Calculated properties

Sc2FeCo3 (space group R-3m) (+1.6% (0001) biaxial strain) was studied in DFT-LDA (remark: doubtful), where its volume equals 13 Å³/atom.
Within GW (G0W0 from HSE06), Al2SnSe (space group I-42d) (P = 4 GPa) is found to have a theoretical lowest direct bandgap of 1.988 eV.
Sr2CdPBi (space group Cmc21) (on the lattice of Ca2CdPBi) was studied in LC-ωPBE, where its optical absorption threshold at 10 per micron equals 5.912 eV, its 589 nm reflectivity equals 18.52 %, its refractive index at 589 nm equals 2.511, its 589 nm extinction coefficient equals 0.000, its refractive index at 193 nm equals 3.804 and its 193 nm extinction coefficient equals 0.359.
Within SOGGA11, Mg5Sc3 (space group I4/mmm) is found to have a near-Fermi-level density of states (DOS, window half-width ≈ 0.2 eV) of 0.947 states/eV per atom.
Within mBEEF, La2FeIr4Ge3 (space group P-4m2) (remark: not the ground state) is found to have a net spin moment of 0.3 Bohr magnetons per atom.
Within HSE, β-plumbic oxide (+2% (001) biaxial strain) is found to have a theoretical lowest direct bandgap of 0.302 eV and a median energy of optical transitions of 5.316 eV.
As measured, SnO2 (rutile, P42/mnm) has a band gap of 3.59 eV. SnO2 (tin(IV) oxide) (space group Fd-3m) was studied in HSE, where its theoretical energy band gap equals 3.7 eV.
Within HSE, Ta6FeSb2 (space group P-62m) is found to have a lowest Γ-point phonon frequency excluding acoustic modes (imaginary reported as negative) of 51.00 1/cm.
Cd2Hg2ZnSe5 (space group I-4m2) (-2% uniaxial strain along [001]) was studied in r²SCAN, where its volume equals 28 Å³/atom.
FeRuPd2 (space group P3m1) was studied in GGA-PBEsol, where its volume equals 13 Å³/atom.
Rb2PbSb2 (space group Ibam) was studied in DD-RSH-CAM, where its theoretical lowest direct bandgap equals 1.026 eV.
CrFe2S4 (space group P-1) was studied in HSE, where its near-Fermi-level density of states (DOS, window half-width ≈ 0.4 eV) equals 0.166 states/eV per atom, its DOS spin polarization near E_F equals 58.90 % and its largest local spin magnetic moment μ_spin equals 2.685 μ_B.
Ag2CdGeSeTe3 (space group Ama2) was studied in DFT-LDA (remark: doubtful: it includes the strain energy of another functional's geometry), where its heat of formation equals 0.0 eV atom⁻¹.
Within GGA-PBEsol, RbTlSc2S4 (space group P-6m2) is found to have a volume of 23 Å³/atom.
GaAlPAs (space group P3m1) was studied in PBEsol+D3(BJ), where its CBM effective mass equals 0.25 m_0.
Within PBEsol+DMFT, LN-type zinc metatitanate is found to have a largest screened d-shell local moment in the paramagnetic phase of 0.031 μ_B and a largest instantaneous d-shell moment m_inst of 1.169 μ_B.
UGa3 (space group Pm-3m) was studied in DFT-LDA, where its net spin moment equals 0.0 Bohr magnetons per atom.
Within HSE, Sc3TiN4 (space group P2/c) is found to have a theoretical energy band gap of 0.0 eV.
Experiment gives unstrained La4Ti3O12 (R-3) a volume of 12.33 Å³/atom (diffraction). Within r²SCAN, La4Ti3O12 (space group R-3) (+0.8% (0001) biaxial strain) is found to have a volume of 12 Å³/atom.
Pt3Se (space group Cmcm) was studied in r²SCAN, where its lattice constant a equals 9.019 Å, its b lattice parameter equals 5.407 Å, its cell parameter along the c axis equals 5.591 Å, its mass density equals 16.18 g/cc, its mean distance to the closest neighbouring atom equals 2.483 Å and its shortest bond length from Se to its first coordination sphere equals 2.448 Å.
C2N2Se (space group Cmce) (P = 8 GPa) was studied in HSE06+D3(BJ), where its theoretical lowest direct bandgap equals 3.906 eV.
When unstrained Cd2GeO4 (Pnma) is measured, the band gap is 3.15 eV (powder, photoelectrolysis spectra). Cd2GeO4 (cadmium orthogermanate) (space group Pbam) (using the Cd2SnO4 cell parameters) was studied in r2SCAN+rVV10, where its theoretical energy band gap equals 0.6 eV.
YScAlIn3Te6 (space group P1) was studied in PET-OMat-S (machine-learned potential), where its heat of formation equals -0.7 eV atom⁻¹.
Li5IrO4 (space group C2/m) was studied in HSE, where its theoretical energy band gap equals 1.5 eV.
LiCdPS4 (space group I-4) was studied in r²SCAN, where its heat of formation equals -0.8 eV atom⁻¹.
Sr2NbN3 (space group C2/c) was studied in HSE, where its theoretical lowest direct bandgap equals 3.482 eV.
CsTlLi2Br4 (space group I-42m) was studied in GGA-PBEsol, where its G_H equals 6.40 GPa, its Hill-averaged Young's modulus equals 16.85 GPa, its Hill-averaged Poisson ratio equals 0.317, its polycrystalline longitudinal sound velocity equals 2.360 km s⁻¹ and its transverse wave speed c_T in a polycrystalline solid equals 1.222 km s⁻¹.
C12H4I4Te2S4 (space group P-1) was studied in HISS, where its theoretical lowest direct bandgap equals 1.696 eV.
SiS2 (silicon(IV) sulfide) (space group P21/c) was studied in r2SCAN+rVV10, where its lowest Γ-point phonon frequency excluding acoustic modes (imaginary reported as negative) equals 24.90 1/cm.
CTe2 (space group P-3m1) was studied in r2SCAN+rVV10, where its near-Fermi-level density of states (DOS, window half-width ≈ 0.2 eV) equals 0.597 states/eV per atom, its average electron speed at the Fermi level equals 7.059 10⁵ m/s and its energy relative to the Ibam phase equals 252.8 meV per atom.
Within HSEsol, Pb3ZnTe4 (space group P-43m) is found to have a theoretical lowest direct bandgap of 1.244 eV and a median energy of optical transitions of 3.741 eV.
Within CAM-B3LYP, TiSn2S4Se2 (space group Cm) is found to have a theoretical lowest direct bandgap of 4.282 eV.